Experiment gives WMoS2Se2 (alloy, P63/mmc) an optical gap of 1.74 eV (nanostructure, UV-Vis absorbance). Calculations on WMoS2Se2 [P-6m2] with GFN1-xTB (tight binding) yield a calculated E_g of 1.35 eV.